Within AM05, rhombohedral InTl2LuCl6 (space group R3) is found to have a computed bandgap energy of 3.65 eV. Within DFT (PBEsol), tetragonal PtPdS2 (space group I4122) is found to have an incompressibility of 130 GPa. Experimentally, unstrained As2Te3 (C2/m) has a volume of 28.45 Å³/atom (diffraction). Within DFT-LDA, monoclinic As2Te3 (+2% biaxial strain in the (001) plane) is found to have a volume of 27.3 Å³/atom. trigonal HfSi2C3 (space group P3m1) was studied in DFT-LDA, where its formation energy per atom equals -0.14 eV per atom. hexagonal TaHfB4 (space group P6/mmm) (on the lattice of HfZrB4) was studied in DFT (PBEsol), where its phonon-induced electrical resistivity parallel to the basal plane at room temperature equals 7.819 micro-ohm cm, its phonon-induced electrical resistivity in the c direction at room temperature equals 9.314 micro-ohm cm, its EPC constant λ equals 0.430 and its conduction-electron mean free path at room temperature equals 11.78 nm. Within HSE06 hybrid DFT, tetragonal Mg4Na2Cs2SbAs3 (space group I4mm) (-3.6% biaxial strain in the (001) plane) is found to have a computed bandgap energy of 1.42 eV. Within r2SCAN meta-GGA, Na4AuBr2Cl (space group P2/m) is found to have a formation energy per atom of -1.48 eV per atom. trigonal Hf6O (space group P-31m) (on the lattice of Ti6O) was studied in PET-OMAD-S (machine-learned potential), where its wavenumber of the lowest-lying optical phonon at the Brillouin zone centre (negative if imaginary) equals 93.71 cm-1.